First-principles data

1. α-dibismuth trimolybdenum dodecaoxide: LAK (remark: it relaxed far from the starting structure) unit-cell parameter a 7.586 Å, lattice parameter b 11.948 Å, unit-cell parameter c 11.898 Å, crystallographic angle β 108.78 °
2. cubic cesium silver bismuth chloride: r2SCAN+D4 unit-cell parameter a 10.770 Å; vs observed: a = 10.775 Å (powder X-ray diffraction at room temperature)
3. MgCu2 in Fd-3m: PBEsol unit-cell parameter a 6.947 Å; vs observed: a = 7.044 Å (cubic)
4. cubic GaTiCo2 in #225: B3LYP unit-cell parameter a 5.925 Å; vs observed: a = 5.844 Å (diffraction)
5. orthorhombic CdLi2GeS4 in #31: RPBE unit-cell parameter a 7.943 Å, lattice parameter b 7.026 Å, unit-cell parameter c 6.548 Å; vs observed: a = 7.737, b = 6.85, c = 6.369 Å (single crystal, 295 K, single-crystal X-ray diffraction, on the paper's own axes)
6. lacunar spinel Mo4GaS8 in #216: optB86b-vdW unit-cell parameter a 9.745 Å; vs observed: a = 9.74 Å (diffraction)
7. orthorhombic chromium(II) orthosilicate (Cr2SiO4) in #70: HSE06 unit-cell parameter a 5.665 Å, lattice parameter b 9.880 Å, unit-cell parameter c 11.148 Å; vs observed: a = 5.7, b = 9.585, c = 11.165 Å (diffraction, on the paper's own axes)
8. bixbyite yttrium oxide: vdW-DF2 unit-cell parameter a 10.815 Å; vs observed: a = 10.62 Å (D5_3 (bixbyite type), diffraction)
9. monoclinic cesium dihydrogen phosphate in #11: r2SCAN+D3 unit-cell parameter a 4.893 Å, lattice parameter b 6.239 Å, unit-cell parameter c 7.784 Å, crystallographic angle β 107.77 °; vs observed: a = 7.899, b = 6.325, c = 4.89 Å (200 K, experimental value quoted from Frazer et al., on the paper's own axes)
10. LBO (LiB3O5) in Pna21: LAK unit-cell parameter a 8.380 Å, lattice parameter b 7.357 Å, unit-cell parameter c 5.205 Å; vs observed: a = 8.446, b = 7.375, c = 5.175 Å (223 K, diffraction, on the paper's own axes)
11. orthorhombic NaGe3P3 in #26: BEEF-vdW unit-cell parameter a 3.675 Å, lattice parameter b 8.469 Å, unit-cell parameter c 10.564 Å; vs observed: a = 3.628, b = 8.407, c = 10.332 Å (93 K, diffraction, on the paper's own axes)
12. α-alane (aluminum hydride): HSE06+D3 unit-cell parameter a 4.291 Å, unit-cell parameter c 11.651 Å; vs observed: a = 4.449, c = 11.804 Å (α)